- Ta2O5 (tantala) (space group Cmmm): DFT (PBE) (remark: without LO-TO splitting) top optical phonon 833 cm-1
- Zn2SeTe (space group R3m), -1% uniaxial strain along [0001]: RPBE (remark: without LO-TO splitting) top optical phonon 195 cm-1
- GaIn3TeSe3 (space group P3m1), at 2 GPa: PBE+D3(BJ) (remark: without LO-TO splitting) top optical phonon 260 cm-1
- Li3Ag3PAs (space group P3m1): MACE-MPA-0 (machine-learned potential) (remark: without LO-TO splitting) top optical phonon 364 cm-1
- InCuAu2 (space group P4/mmm): DFT (PBE) (remark: without LO-TO splitting) top optical phonon 147 cm-1
- RuMoSi (space group F-43m), on the lattice of MoCoSi: DFT (PBEsol) (remark: without LO-TO splitting) top optical phonon 402 cm-1
- SnBrI, freestanding sheet: MACE-MPA-0 (machine-learned potential) (remark: without LO-TO splitting) top optical phonon 144 cm-1
- ScInN2 (space group R-3m), +3% biaxial strain in the (11-20) plane, other dimensions held: DFT (PBEsol) (remark: without LO-TO splitting) top optical phonon 537 cm-1
- NiPdCo (space group P3m1): EAM (force field) (remark: without LO-TO splitting) top optical phonon 263 cm-1
- Hg2Zn2S3Te (space group P3m1): Stillinger-Weber (force field) (remark: without LO-TO splitting) top optical phonon 444 cm-1
- BaS2 (barium disulfide) (space group C2/c): DFT (PBE) (remark: without LO-TO splitting) top optical phonon 449 cm-1; vs lab value: BaS2 (C2/c): highest zone-centre phonon 474 cm⁻¹ (nanostructure, Raman)
- Al2YInN4 (space group P-42m): DFT (PBEsol) (remark: without LO-TO splitting) top optical phonon 656 cm-1
- CdZn2O3 (space group Cmc2_1), +3% biaxial strain in the (001) plane: DFT (PBE) (remark: without LO-TO splitting) top optical phonon 475 cm-1
- AlGa4InP6 (space group R3), +2% biaxial strain in the (0001) plane: r2SCAN+D3(BJ) (remark: without LO-TO splitting) top optical phonon 426 cm-1
- CuAuLa2Se4 (space group Pma2): MACE-MPA-0 (machine-learned potential) (remark: without LO-TO splitting) top optical phonon 193 cm-1
- Li2TaSbO6 (space group R-3): PET-OMat-S (machine-learned potential) (remark: without LO-TO splitting) top optical phonon 831 cm-1